## hexagonal Hf2 In4 V3 (P6_3/mcm)
PBE results
magnetic moment per atom: 0.00 Bohr magnetons per atom

## NiAs-type chromium monotelluride (P6_3/mmc)
MS2 results
magnetic moment per atom: 1.82 Bohr magnetons per atom
observed: saturation moment per atom 1.2 μB

## cubic Co1 Ti1 (Pm-3m), at 12 GPa
WC results
remark: doubtful
magnetic moment per atom: 0.25 Bohr magnetons per atom

## tetragonal Al2 O6 Ti1 Y1 (I-42m)
mBJ results
magnetic moment per atom: 0.10 Bohr magnetons per atom

## NiCu (Pm-3m)
LAK results
magnetic moment per atom: 0.18 Bohr magnetons per atom

## Sc4Ni7Ga6 (Im-3m)
PBE results
magnetic moment per atom: 0.00 Bohr magnetons per atom

## hexagonal perovskite rubidium nickel chloride, -0.75% biaxial strain in the (0001) plane
B3LYP results
magnetic moment per atom: 0.40 Bohr magnetons per atom

## orthorhombic O8 Ta1 Ti2 V1 (Pmmm)
SCAN results
magnetic moment per atom: 0.16 Bohr magnetons per atom

## MnFe2Si (Fm-3m), +2% uniaxial strain along [111], other dimensions held
LDA results
magnetic moment per atom: 0.75 Bohr magnetons per atom
observed: unstrained MnFe2Si (Fm-3m): saturation moment per atom 0.55 μB (polycrystal, 3 K, vibrating sample magnetometry)

## cubic Co3 Fe4 Ni1 (Im-3m)
r2SCAN results
magnetic moment per atom: 2.28 Bohr magnetons per atom

## rhombohedral Ga1 Mg1 Mn2 Ni4 (R-3m)
PBEsol results
magnetic moment per atom: 1.04 Bohr magnetons per atom

## trigonal I6 Ti1 V1 (P-31m), +0.5% uniaxial strain along [0001]
LDA results
magnetic moment per atom: 0.30 Bohr magnetons per atom

## cubic Co1 F7 Li4 (F-43m)
LDA+U results
magnetic moment per atom: 0.33 Bohr magnetons per atom

## Ga2MnSi (Fm-3m), on the lattice of Ni2MnSi
LDA results
magnetic moment per atom: 0.00 Bohr magnetons per atom

## rhombohedral C2 Cu1 Fe1 O6 (R-3), -2.25% biaxial strain in the (0001) plane, other dimensions held
PBE results
magnetic moment per atom: 0.50 Bohr magnetons per atom

## LuMn3B4O12 (R32)
PBE+U results
magnetic moment per atom: 0.60 Bohr magnetons per atom

## hexagonal P1 Se4 V1 (P-6m2)
optB88-vdW results
magnetic moment per atom: 0.16 Bohr magnetons per atom

## alpha-Sr2VO4 (I4/mmm)
HSE06 results
magnetic moment per atom: 0.14 Bohr magnetons per atom

## ferberite (iron(II) tungstate), +2% uniaxial strain along [001]
PBE results
magnetic moment per atom: 0.67 Bohr magnetons per atom

## CoFe (R-3m)
WC results
magnetic moment per atom: 1.82 Bohr magnetons per atom
observed: CoFe (Pm-3m): saturation moment per atom 2.42 μB (ordered alloy)

## tetragonal Al2 Co1 Nb1 (P4/mmm), spins ferromagnetic
PBE results
magnetic moment per atom: 0.22 Bohr magnetons per atom

## hcp Co (P63/mmc), at 10 GPa
r2SCAN results
magnetic moment per atom: 1.70 Bohr magnetons per atom
observed: Co (hcp, P63/mmc) at ambient pressure: saturation moment per atom 1.71 μB

## orthorhombic Nb1 O7 Sr2 V1 (Cmc2_1)
r2SCAN results
magnetic moment per atom: 0.00 Bohr magnetons per atom

## tetragonal Mn3 Se2 (P4mm), +2.25% shear strain between [100] and [001]
PBE results
magnetic moment per atom: 1.15 Bohr magnetons per atom